First-principles data

Task: estimate the DFT (LDA) result for WV2S2Se4 in Cm.
Answer: net magnetization 0.00 μB per atom

Task: estimate the DFT-HSE06 result for manganese dioxide (MnO2) in #58 (at 4.5 GPa) (remark: doubtful).
Answer: net magnetization 1.00 μB per atom

Q: What does DFT-PBEsol give for Cu2MnSiSe4 in #121 (-0.8% biaxial strain in the (001) plane)?
A: The net magnetization is 0.62 μB per atom.

Task: estimate the DFT-r2SCAN result for BaCoF6 in #166.
Answer: net magnetization 0.62 μB per atom

Task: estimate the HISS result for VS2 in R3m (-1.2% uniaxial strain along [1-100]).
Answer: net magnetization 0.33 μB per atom

Q: What does HISS give for Fr2MnI6 in #225?
A: The net magnetization is 0.33 μB per atom.

Task: estimate the SCAN result for L12-ordered NiPt3 (remark: doubtful).
Answer: net magnetization 0.45 μB per atom

Task: estimate the r2SCAN+rVV10 result for Pd7Co in Fm-3m.
Answer: net magnetization 0.63 μB per atom

Task: estimate the DFT-HSE06 result for Nb3VAu4 in #139.
Answer: net magnetization 0.11 μB per atom

Task: estimate the r2SCAN+D4 result for copper selenite (CuSeO3) in #2 (at 4 GPa) (remark: not the ground state).
Answer: net magnetization 0.20 μB per atom
When CuSeO3 (Pnma) at ambient pressure is measured, the saturation moment per atom is 0.14 μB (powder, magnetometry).

Q: What does DFT (LDA) give for manganese telluride (MnTe) in #36 (+1.2% biaxial strain in the (100) plane)?
A: The net magnetization is 0.00 μB per atom.

Task: estimate the HISS result for MnRu2As in #225.
Answer: net magnetization 1.03 μB per atom

Task: estimate the DFT-r2SCAN result for V4Fe5CoAl2 in #139 (remark: doubtful).
Answer: net magnetization 0.25 μB per atom

Q: What does PBEsol+SOC give for TbRu2B2 in #139 (-0.5% uniaxial strain along [110])?
A: The net magnetization is 1.21 μB per atom.

Task: estimate the r2SCAN+rVV10 result for CoPt3 in Pm-3m (remark: doubtful: the run may have ended in a false, metastable or unconverged electronic or spin state).
Answer: net magnetization 0.83 μB per atom
In experiments on CoPt3 (Pm-3m), the saturation moment per atom is 0.61 μB.

Task: estimate the OFR2 result for Fe2C in I4/mcm.
Answer: net magnetization 1.30 μB per atom
As measured, Fe2C (χ, C2/c) has a saturation moment per atom of 1.17 μB.

Q: What does DFT-r2SCAN give for Fe2CoPd3 in #10?
A: The net magnetization is 1.59 μB per atom.

Task: estimate the PBEsol+SOC result for PtCo4Pd in #10 (on the lattice of MnCo4Pd).
Answer: net magnetization 1.23 μB per atom

Q: What does DFT-r2SCAN give for La3FeO in #221?
A: The net magnetization is 0.57 μB per atom.

Task: estimate the optB86b-vdW result for Co2Pd5Pt in I4/mmm.
Answer: net magnetization 0.77 μB per atom

Task: estimate the PBEsol+SOC result for MnFeB2 in #38 (+4.5% biaxial strain in the (001) plane).
Answer: net magnetization 0.91 μB per atom
Experiment gives unstrained MnFeB2 (alloy, Pnma) a saturation moment per atom of 0.6816 μB (magnetometry).

Q: What does DFT-PBEsol give for NbCo3S4 in #215 (remark: not the ground state; doubtful: the run may have ended in a false, metastable or unconverged electronic or spin state)?
A: The net magnetization is 0.69 μB per atom.

Q: What does PBEsol+SOC give for Mn3AuN in #115?
A: The net magnetization is 0.00 μB per atom.

Q: What does revTPSS give for Ti2Cu3Ga in P4/mmm?
A: The net magnetization is 0.20 μB per atom.

Q: What does optB86b-vdW give for MnNi2CuN in P4/mmm (remark: not the ground state)?
A: The net magnetization is 0.75 μB per atom.

Q: What does WC give for Ti2Co in #139?
A: The net magnetization is 0.10 μB per atom.

Task: estimate the DFT-PBEsol result for Mn3Ir in #221 (remark: doubtful).
Answer: net magnetization 0.30 μB per atom

Task: estimate the r2SCAN-L result for Mn2NiMoO6 in #146 (remark: doubtful).
Answer: net magnetization 0.68 μB per atom

Task: estimate the DFT-r2SCAN result for Ru2FePd5 in I4/mmm (remark: not the ground state).
Answer: net magnetization 0.89 μB per atom

Q: What does DFT-r2SCAN give for Ce3Tl3Se2STe3 in #8 (remark: doubtful: the cell isn't fully relaxed)?
A: The net magnetization is 0.25 μB per atom.

Q: What does DFT-HSE06 give for Ru3Mo3N4 in #99?
A: The net magnetization is 0.23 μB per atom.

Task: estimate the DFT-HSE06 result for B20 manganese monosilicide in #198.
Answer: net magnetization 1.30 μB per atom
Experiment gives it a saturation moment per atom of 0.2 μB (magnetization measurement).